How well do first-principles methods describe Sc3RhC4 (C2/m)?

### Volume
| source | value | notes |
|---|---|---|
| PBE | 11.68 Å³/atom | calculated |
| r2SCAN | 11.59 Å³/atom | calculated |
| lab | 11.55 Å³/atom | diffraction |